Benchmark for Cu3Fe4V6O24 (P-1)

### Volume
| source | value | notes |
|---|---|---|
| r²SCAN+U | 12.41 Å³/atom | calculated |
| lab | 12.48 Å³/atom | diffraction |